Computed values

Q: What does SevenNet-l3i5 (machine-learned potential) give for CaF2-type nickel disilicide (-1% isotropic strain within the (111) plane)?
A: The average volume per atom is 13.3 Å³ per atom.
As measured, unstrained NiSi2 (Fm-3m) has a volume of 13.17 Å³/atom (diffraction).

Task: estimate the GGA-PBEsol result for SnGeSSe [Pm] (+2% biaxial strain in the (001) plane).
Answer: me* 0.37 m_0

Q: What does GGA-PBEsol give for Ba2LiAlO4 [P4/mmm]?
A: The average volume per atom is 14.8 Å³ per atom.

Q: What does GGA-PBEsol give for ordered In0.5Ga0.25Al0.25As [I-4]?
A: The average volume per atom is 25.3 Å³ per atom.

Task: estimate the GGA-PBEsol result for NiCoO2 [R-3m] (at the lattice parameters of PtCoO2).
Answer: Fermi-surface average of vF 1.547 10⁵ m/s and largest on-site spin moment 0.520 μ_B

Q: What does r²SCAN give for HgCd3S3Se [P3m1] (remark: without LO-TO splitting)?
A: The highest phonon wavenumber at q = 0 (without LO–TO splitting) is 292 cm-1.

Task: estimate the WC result for a 2D form of MoReS2Se2 (+3% in-plane uniaxial strain perpendicular to the shortest lattice vector).
Answer: D(E) averaged from about 0.2 eV below to about 0.2 eV above EF 0.467 states/eV per atom

Task: estimate the r²SCAN result for ScGaMgO4 [R3m] (remark: doubtful: it includes the strain energy of another functional's geometry).
Answer: E_form -2.99 eV per atom

Q: What does LAK give for berlinite (AlPO4) [P3121]?
A: The me* is 0.50 m_0.

Task: estimate the rev-vdW-DF2 result for ordered Mo0.5W0.5S0.5Se1.5 [P3m1] (-1.5% uniaxial strain parallel to [0001]).
Answer: a-axis length 3.271 angstrom, lattice parameter c 12.68 angstrom, ρ 7.754 g cm⁻³, mean distance to the closest neighbouring atom 2.501 angstrom, minimum first-shell coordination distance d_min of Se 2.538 angstrom and maximum first-shell Se–neighbour separation r_max 2.540 angstrom

Q: What does GGA-PBEsol give for GeSi2N4 [Pm] (-3.6% biaxial strain in the (100) plane) (remark: doubtful)?
A: The reciprocal of the direction-averaged inverse hole effective mass is 5.534 m_0.

Q: What does GGA-PBE give for VMoS2Se2 [P-6m2] (+2.4% isotropic strain within the (0001) plane)?
A: The computed energy gap is 0.00 eV.

Q: What does r²SCAN give for ordered In0.25Ga0.25Al0.5N [P-4m2]?
A: The G_Hill is 99.44 GPa, the Hill Young's modulus EH is 253.6 GPa, the single-crystal elastic constant C11 is 361.8 GPa, the single-crystal elastic constant C12 is 55.21 GPa and the single-crystal elastic constant C13 is 149.4 GPa.

Task: estimate the GGA-PBEsol result for BaSc2TiO6 [Imm2].
Answer: computed energy gap 2.74 eV

Q: What does GGA-PBEsol give for CuAl3 [Pm-3m]?
A: The average volume per atom is 14.8 Å³ per atom.

Task: estimate the GGA-PBE result for cubic lithium sulphide.
Answer: ρ 1.639 g cm⁻³, mean distance to the closest neighbouring atom 2.473 angstrom, a-axis length 5.710 angstrom and avg. NN distance at the S site (8 neighbors) 2.473 angstrom
Experiment gives it a density of 1.66 g/cm³ and a = 5.71 Å (fluorite, X-ray diffraction).

Task: estimate the GGA-PBEsol result for ordered Ge0.5Sn0.5HfC [P3m1] (remark: doubtful: it includes the strain energy of another functional's geometry).
Answer: E_form 0.14 eV per atom

Q: What does MACE-MPA-0 (machine-learned potential) give for Cs2LuAgI6 [Fm-3m] (shear strain of +1.5% between the [110] and [001] directions)?
A: The E_strained − E_unstrained is 0.206 meV per atom and the shearing stress (τ) is 0.099 GPa.

Task: estimate the GGA-PBEsol result for ordered Ta0.5Nb0.5VO5 [Pm] (remark: without LO-TO splitting).
Answer: highest phonon wavenumber at q = 0 (without LO–TO splitting) 976 cm-1

Q: What does HSE06@PBE give for ordered Ga0.125Al0.875N [P3m1] (-1.5% isotropic strain within the (0001) plane)?
A: The computed minimum vertical band gap is 4.754 eV.

Q: What does GFN1-xTB (tight binding) give for In5GaN6 [Cm] (+1.6% strain along [001], no Poisson relaxation)?
A: The E_strained − E_unstrained is 1.542 meV per atom and the axial stress under uniaxial loading (tensile positive) is 1.860 GPa.

Q: What does optB88-vdW give for antimony pentafluoride (SbF5) [P6_3/mmc] (remark: doubtful)?
A: The reciprocal of the direction-averaged inverse hole effective mass is 8.422 m_0.

Q: What does GGA-PBEsol give for ordered CdS0.5Se0.5 [P3m1] (-1.5% uniaxial strain parallel to [0001])?
A: The computed minimum vertical band gap is 0.718 eV.

Q: What does LDA give for CoNi [P4/mmm] (+1.5% isotropic strain within the (001) plane)?
A: The magnetic moment per atom is 1.09 μB/atom.
Experiment gives unstrained CoNi (alloy, Fm-3m) a saturation moment per atom of 1.235 μB (magnetic induction).

Q: What does GGA-PBEsol give for NiIn4 [Ccce] (+1% biaxial strain in the (001) plane)?
A: The average volume per atom is 22.4 Å³ per atom.

Q: What does HSEsol give for BaZrTe3 [P6_3/mmc]?
A: The computed energy gap is 0.00 eV.

Task: estimate the GFN1-xTB (tight binding) result for W2Mo2S5Se3 [P3m1] (+3.6% biaxial strain in the (0001) plane) (remark: doubtful: it relaxed to a cell whose proportions differ from the given one's by over 8%; without LO-TO splitting).
Answer: highest phonon wavenumber at q = 0 (without LO–TO splitting) 412 cm-1

Task: estimate the GGA-PBEsol result for MnNiF4 [Cmmm] (remark: not the ground state).
Answer: largest on-site spin moment 4.144 μ_B

Q: What does LDA give for FeMn2Ni [P4/mmm]?
A: The lowest optical phonon frequency at Γ (imaginary shown as negative) is -68.19 cm-1.

Task: estimate the GGA-PBEsol result for GeHfCSn [R3m].
Answer: E_form 0.31 eV per atom

Task: estimate the GGA-PBE result for ordered Hf0.75Ti0.25O2 [Pmm2].
Answer: reciprocal of the direction-averaged inverse hole effective mass 1.574 m_0

Q: What does GFN1-xTB (tight binding) give for PbSi2N4 [Pm]?
A: The G_Hill is 56.92 GPa and the Hill Young's modulus EH is 147.9 GPa.